{"compound": "AgCrO₂", "space_group": "C2/m, monoclinic", "system": "biaxial ε∥ = -2%, (100) plane", "method": "optB88-vdW", "largest on-site spin moment [Bohr magnetons]": 2.554}
{"compound": "Cd₃HgSTe₃", "space_group": "Pm, monoclinic", "system": "biaxial ε∥ = +1%, (100) plane", "method": "PBEsol", "V/N [Å^3/atom]": 32}
{"compound": "YTi₂CoH₆", "space_group": "Amm2, orthorhombic", "method": "MACE-MPA-0 (machine-learned potential)", "Hill-averaged shear modulus GH [GPa]": 45.27, "aggregate Young's modulus Y (VRH) [GPa]": 119.5, "Poisson's ratio from the Hill-averaged bulk and shear moduli": 0.320, "longitudinal sound velocity vl (polycrystalline) [km/s]": 5.959, "S-wave velocity of the polycrystalline material [km/s]": 3.065, "elastic Debye temperature θD [K]": 498.8}
{"compound": "Sc₂Li₂Sn", "space_group": "P4/mbm, tetragonal", "method": "r²SCAN", "N(E) within ~0.2 eV of EF [states/eV per atom]": 1.074}
{"compound": "CaMgF4", "space_group": "P4/mmm", "method": "LDA", "ΔEf [eV atom⁻¹]": -3.9}
{"compound": "ZrTiSi₂", "space_group": "Pmc2₁, orthorhombic", "system": "uniaxially strained by +1% along [001]", "method": "r²SCAN", "N(E) within ~0.2 eV of EF [states/eV per atom]": 0.279, "elastic strain energy [meV/atom]": 0.875, "σ (uniaxial, tension positive) [GPa]": 1.752}
{"compound": "tetragonal Mo₂N", "system": "biaxial ε∥ = -1%, (001) plane", "method": "r²SCAN", "V/N [Å^3/atom]": 12, "experiment": "unstrained Mo2N (I41/amd): volume = 11.76 Å³/atom (diffraction)"}
{"compound": "GeSb₂Se₂Te₂", "system": "2D sheet, biaxially strained in plane by +1.5%", "method": "PBE", "remark": "doubtful", "ionization energy [eV]": 5.8}
{"compound": "ScPtSb", "space_group": "F4̄3m, cubic", "system": "with the lattice vectors of ScNiSb", "method": "PBEsol", "remark": "without LO-TO splitting", "top zone-centre optical mode [cm⁻¹]": 293}
{"compound": "Na₆CdBr₈", "space_group": "Fm3̄m, cubic", "method": "PBEsol", "Hill-averaged shear modulus GH [GPa]": 10.25, "aggregate Young's modulus Y (VRH) [GPa]": 25.83, "elastic stiffness constant C11 [GPa]": 36.61, "elastic stiffness constant C12 [GPa]": 8.62, "elastic stiffness constant C44 [GPa]": 8.30}
{"compound": "InScAlN₃", "space_group": "P3m1, trigonal", "system": "with the lattice vectors of InGaAlN₃", "method": "r²SCAN", "electron band mass [mₑ]": 0.33}
{"compound": "La₂Ti₂O₇ pyrochlore", "method": "PBEsol", "reciprocal of the direction-averaged inverse hole effective mass [mₑ]": 0.648}
{"compound": "Hf₃Ta", "space_group": "Pmm2, orthorhombic", "method": "MACE-MPA-0 (machine-learned potential)", "V/N [Å^3/atom]": 21}
{"compound": "Nb₂CrSe₄", "space_group": "C2/m, monoclinic", "system": "uniaxially strained by +1% along [100]", "method": "r²SCAN", "remark": "doubtful", "theoretical band gap Eg [eV]": 0.0}
{"compound": "HfZrCrN₃", "space_group": "I4mm, tetragonal", "method": "r²SCAN", "remark": "doubtful: it includes the strain energy of another functional's geometry", "ΔEf [eV atom⁻¹]": -1.5}
{"compound": "Fe₃Co₂", "space_group": "C2/m, monoclinic", "system": "biaxial ε∥ = +1%, (010) plane", "method": "PBE", "maximum distance from Co to its first-shell neighbors [angstrom]": 2.484, "lattice strain Δd/d0 of the (010) planes [%]": -1.006}
{"compound": "SrCdH4", "space_group": "Cmc21", "system": "at 2 GPa", "method": "PBE", "cell parameter a [angstrom]": 3.978, "cell length b [angstrom]": 13.03, "cell length c [angstrom]": 5.886, "density ρ [g/cm³]": 4.442, "mean nearest-neighbour distance [angstrom]": 1.989, "mean distance d_avg of the 6 nearest atoms from the Cd site [angstrom]": 2.049}
{"compound": "Ta₂O₅", "space_group": "Pbam, orthorhombic", "method": "PBEsol", "structural energy difference relative to the I4/mmm form [meV/atom]": -55.50}
{"compound": "TiSiC2", "space_group": "R3m", "system": "on the lattice of HfSiC2", "method": "PBEsol", "mean nearest-neighbour distance [angstrom]": 2.002, "mean distance d_avg of the 4 nearest atoms from the Ti site [angstrom]": 2.083}
{"compound": "NaNbO3", "space_group": "R3m", "method": "PBE", "remark": "without LO-TO splitting", "top zone-centre optical mode [cm⁻¹]": 617}
{"compound": "HgAsSe₃", "space_group": "C2/m, monoclinic", "method": "PBE+D3(BJ)", "density ρ [g/cm³]": 6.605, "mean nearest-neighbour distance [angstrom]": 2.438, "cell parameter a [angstrom]": 6.664, "cell length b [angstrom]": 11.51, "cell length c [angstrom]": 6.725, "angle β between the conventional lattice vectors a and c [deg]": 92.41}
{"compound": "HfSnO4", "space_group": "P-4m2", "method": "PBEsol", "ΔEf [eV atom⁻¹]": -2.6}
{"compound": "Ba₄Te₃Se", "space_group": "Pm3̄m, cubic", "method": "MACE-MPA-0 (machine-learned potential)", "V/N [Å^3/atom]": 43}
{"compound": "A-type Y₂O₃", "method": "SevenNet-l3i5 (machine-learned potential)", "V/N [Å^3/atom]": 14, "experiment": "Y2O3 (Ia-3): volume = 15.07 Å³/atom (298 K, diffraction)"}
{"compound": "cubic CaTiO₃", "space_group": "Pm3̄m, cubic", "method": "HSE06", "theoretical band gap Eg [eV]": 3.4, "experiment": "CaTiO3 (orthorhombic, Pnma): band gap = 3.6 eV"}
{"compound": "graphite (C)", "space_group": "P63/mmc", "system": "+2.25% shear strain between [1-100] and [11-20]", "method": "r2SCAN+rVV10", "elastic strain energy [meV/atom]": 6.316, "τ [GPa]": 10.29}
{"compound": "3C-SiC", "space_group": "F4̄3m, cubic", "system": "(111) biaxial strain, ε∥ = +3%, ε⊥ = 0", "method": "PBE", "reciprocal of the direction-averaged inverse hole effective mass [mₑ]": 0.499, "elastic strain energy [meV/atom]": 31.52, "mean in-plane stress (negative in compression) [GPa]": 15.27, "experiment": "unstrained SiC (3C, F-43m): hole mass = 0.45 m_e"}
{"compound": "Sn2GeSiO8", "space_group": "Cmm2", "system": "+2% biaxial strain in the (001) plane", "method": "AM05", "theoretical band gap Eg [eV]": 0.7}
{"compound": "zinc-blende GaN", "space_group": "F-43m", "method": "SCAN", "V/N [Å^3/atom]": 11, "experiment": "GaN (P63mc): volume = 11.52 Å³/atom (diffraction)"}
{"compound": "CdHgCl4", "space_group": "P-4m2", "method": "PET-OMat-S+D3(BJ) (machine-learned potential)", "remark": "without LO-TO splitting", "top zone-centre optical mode [cm⁻¹]": 260}
{"compound": "Sc₄InN₅", "space_group": "R3̄m, rhombohedral", "method": "MACE-MPA-0 (machine-learned potential)", "bulk modulus B0 [GPa]": 183}
{"compound": "Ge3SiO8", "space_group": "C2", "method": "PBE", "remark": "without LO-TO splitting", "top zone-centre optical mode [cm⁻¹]": 1028}